{"compound": "W2MoGe2Si4", "space_group": "Cm", "method": "MACE-MPA-0 (machine-learned potential)", "V/N [Å^3/atom]": 14.1}
{"compound": "YAl3O6", "space_group": "R3", "system": "uniaxial strain ∥ [0001]: +0.8%", "method": "DFT (r2SCAN)", "V/N [Å^3/atom]": 9.6}
{"compound": "CsI", "space_group": "Fm-3m", "experiment": "CsI (Pm-3m): volume = 47.62 Å³/atom (diffraction)", "method": "MACE-MPA-0 (machine-learned potential)", "V/N [Å^3/atom]": 58.1}
{"compound": "PdBi2S6", "space_group": "C2/m", "method": "rev-vdW-DF2", "V/N [Å^3/atom]": 23.5}